Task: estimate the r²SCAN+rVV10 result for Cs7Ca2H11 in #12.
Answer: ρ_calc 3.26 g/cm^3, E_compound − E_competing phases 32 meV/atom and crystal binding energy relative to isolated atoms 2.17 eV atom⁻¹

Q: What does r²SCAN give for W22N23 in Cmmm?
A: The cell volume per atom is 11 Å³/atom.

Task: estimate the HSE06 result for Na4In2Te3 in #166.
Answer: calculated electronic band gap 1.5 eV

Task: estimate the r²SCAN result for LiCaLaWO6 in #4.
Answer: formation enthalpy -3.0 eV atom⁻¹

Q: What does r²SCAN+rVV10 give for 2H-LiTaS2 in P63/mmc?
A: The ρ_calc is 6.73 g/cm^3, the E_compound − E_competing phases is 40 meV/atom and the crystal binding energy relative to isolated atoms is 5.45 eV atom⁻¹.

Q: What does HSE06 give for WB2S4 in #156?
A: The calculated direct band gap is 2.67 eV and the calculated band gap including spin-orbit coupling is 1.96 eV.

Task: estimate the r²SCAN result for a (001) slab of Ca9Mo2O9 in #139 (remark: may be polar).
Answer: surface energy γ 0.8 J m⁻²

Task: estimate the r²SCAN result for Cs2ZnHfS4 in #70.
Answer: cell volume per atom 33 Å³/atom

Task: estimate the r²SCAN result for Y10Pt5Bi in #97.
Answer: ρ_calc 8.49 g/cm^3, E_compound − E_competing phases 12 meV/atom, crystal binding energy relative to isolated atoms 5.54 eV atom⁻¹ and DOS at EF 0.76 per eV per atom

Q: What does r²SCAN+rVV10 give for SmSe2S in #63?
A: The cell volume per atom is 23 Å³/atom.

Q: What does r²SCAN give for CaGe38TcTe8Se32 in #1?
A: The total magnetic moment per atom is 0.0 μ_B/atom.

Q: What does r²SCAN+rVV10 give for Ta3Ir4Al2Sb3 in #215?
A: The cell volume per atom is 19 Å³/atom.

Task: estimate the r²SCAN result for a (201) slab of Zn2PdO4 in #65.
Answer: ionization energy 5.8 eV

Q: What does r²SCAN give for the (012) surface of WMoC in Pca21?
A: The surface energy γ is 2.7 J m⁻².

Task: estimate the an estimate of Ce³⁺'s light (r²SCAN+U ΔSCF and a learned potential's force constants) result for ordered Sr0.25Ca0.75Lu2O4 in #115.
Answer: estimated Stokes shift for trivalent cerium 0.46 eV and estimated spectral width of each of the two luminescence bands of trivalent cerium at room temperature 278 meV

Task: estimate the r²SCAN+rVV10 result for a (010) slab of KNbTe2 in #8.
Answer: surface energy γ 0.4 J m⁻²

Q: What does r²SCAN+rVV10 give for BaPdGa6 in #123?
A: The cell volume per atom is 20 Å³/atom.

Q: What does r²SCAN+U give for Ba2Fe2O5 in P63/mmc?
A: The cell volume per atom is 16 Å³/atom.

Q: What does r²SCAN give for KSi18As6 in #162?
A: The G-modulus is 16 GPa and the Young's modulus of elasticity is 42 GPa.

Task: estimate the r²SCAN+rVV10 result for MgHgTe2 in Pmc21.
Answer: G-modulus 13 GPa and Young's modulus of elasticity 34 GPa

Q: What does r²SCAN give for Ta3Si in Pnma?
A: The ρ_calc is 14.07 g/cm^3, the E_compound − E_competing phases is 96 meV/atom, the crystal binding energy relative to isolated atoms is 7.52 eV atom⁻¹ and the DOS at EF is 0.37 per eV per atom.
Experiment gives Ta3Si (PTi3 type, P42/n) a density of 14.11 g/cm³.

Q: What does r²SCAN give for a (010) slab of CaCdBe(SO4)F4 in #38?
A: The surface energy γ is 0.3 J m⁻².

Q: What does r²SCAN give for a (311) slab of MoRe2Al in #225?
A: The surface energy γ is 3.1 J m⁻².

Task: estimate the r²SCAN+rVV10 result for the (001) surface of K7AsS2 in Imma (remark: about 0.8 eV less on a face of like energy; the crystal distorts in a learned potential).
Answer: χ (semilocal DFT) 1.94 eV and VBM depth below vacuum (semi-local functional) 2.56 eV